Computed values

Calculations on Pb2ThTiO6 (#99) with r²SCANh yield a mean atomic volume of 16 A^3/atom.
With r²SCAN+rVV10, we obtain for NdPbSb2 (#59) (spin-paired calculation) a mean atomic volume of 31 A^3/atom.
With PBE, we obtain for gallium(III) phosphate (#5) a mean atomic volume of 13 A^3/atom. In experiments on GaPO4 (P3121), the volume is 12.74 Å³/atom (293 K, diffraction).
Calculations on TKP (#36) with PBE yield a formation energy of -2.2 eV per atom. When K3PO4 (Pnma) is measured, the formation enthalpy is -1950.2 kJ/mol (298.15 K).
With derived from the filling of voids (a learned potential's choice of filling), we obtain for LiTi2V2O6 (#5) (element: Li) a theoretical specific capacity for lithium insertion of 87 mAh/g.
With r2SCAN, we obtain for Ru7B3 (#186) a shear modulus G of 114 GPa and an E of 304 GPa.
Calculations on Sr3(SO4)2(TeO3) (P1) with r2SCAN yield a mean atomic volume of 19 A^3/atom.
With HSE06, we obtain for GeC4F3 (#3) a theoretical bandgap of 0.0 eV.
Calculations on LiCuFe2Se4 (#42) with r2SCAN yield a maximum local magnetic moment of 3.43 μB, a magnetic polarization J of 0.00 T and an energy advantage of parallel spin alignment over the best alternative arrangement of -408 meV per magnetic atom.
With r2SCAN, we obtain for hexagonal Sc3In a mean atomic volume of 23 A^3/atom. As measured, it has a volume of 23.13 Å³/atom (diffraction).
With PBE, we obtain for Cs2Hf2O5 (Fddd) a net spin moment of 0.0 μ_B/atom.
With r2SCAN, we obtain for BaZnGe (P4/nmm) a density ρ of 5.76 g/cm3, a cohesive energy per atom of 3.01 eV per atom and an electronic density of states at the Fermi level N(EF) of 0.12 per eV per atom.
With r²SCAN+U, we obtain for Ni3IrO6 (#146) a mean atomic volume of 10 A^3/atom.
With PBE, we obtain for Ti2Co4SnSi (#166) a formation energy of -0.5 eV per atom.
Calculations on FeMo2O7 (#176) with r²SCAN+U yield a density ρ of 3.12 g/cm3.
Calculations on Cs2Li2TiO4 (#2) with r2SCAN yield a density ρ of 4.23 g/cm3, an energy relative to the most stable decomposition products of -14 meV/atom and a cohesive energy per atom of 4.71 eV per atom.
Calculations on Cs2InAlF6 (#225) with r2SCAN yield a formation energy of -3.2 eV per atom.
Calculations on CaBi2XeO4 (P4/mmm) with r²SCAN+rVV10 yield a bulk modulus B of 31 GPa.
With r2SCAN, we obtain for LuCoNi2B2 (#65) a mean atomic volume of 11 A^3/atom.
With PBE, we obtain for cubic potassium hexabromopalladate a density ρ of 3.79 g/cm3, an energy relative to the most stable decomposition products of -31 meV/atom and a cohesive energy per atom of 2.49 eV per atom.
Calculations on CoBO3 (#176) with r²SCAN+U yield a mean atomic volume of 9 A^3/atom.
Calculations on AgTaS3 (#63) with PBE yield a density ρ of 6.77 g/cm3, an energy relative to the most stable decomposition products of 31 meV/atom, a cohesive energy per atom of 4.65 eV per atom and an electronic density of states at the Fermi level N(EF) of 0.03 per eV per atom. As measured, AgTaS3 (phase not stated) has a density of 6.82 g/cm³ (orthorhombic, layered).
With r²SCAN+U, we obtain for Hg2FeWO6 (#12) a formation energy of -1.4 eV per atom.
With r2SCAN, we obtain for Ni4SnGe2Si (#6) a density ρ of 7.89 g/cm3, an energy relative to the most stable decomposition products of 86 meV/atom, a cohesive energy per atom of 4.53 eV per atom and an electronic density of states at the Fermi level N(EF) of 0.33 per eV per atom.
Calculations on LuCu2ScO4 (#164) with r²SCANh yield a theoretical smallest valence-to-conduction band separation at the same k-point of 3.53 eV and a density ρ of 6.29 g/cm3.
Calculations on CsScI3 (#194) with r²SCAN+rVV10 yield a formation energy of -1.5 eV per atom.
With r²SCAN+U+rVV10, we obtain for vanadium(II) oxide (#38) a density ρ of 5.59 g/cm3 and an energy relative to the most stable decomposition products of 54 meV/atom. When VO (Fm-3m) is measured, the density is 5.76 g/cm³ (288 to 298 K).
With r2SCAN, we obtain for EuDyCuS3 (#62) a formation energy of -1.9 eV per atom.
Calculations on CsPbHfF7 (C2/c) with PBE yield a mean atomic volume of 18 A^3/atom.
With r2SCAN, we obtain for Co4AlP3 (#26) a net spin moment of 0.0 μ_B/atom.
Calculations on ScMnSb2 (#164) with r2SCAN yield a mean atomic volume of 24 A^3/atom.
With r²SCAN+rVV10, we obtain for Mn4F13 (#1) a net spin moment of 0.9 μ_B/atom.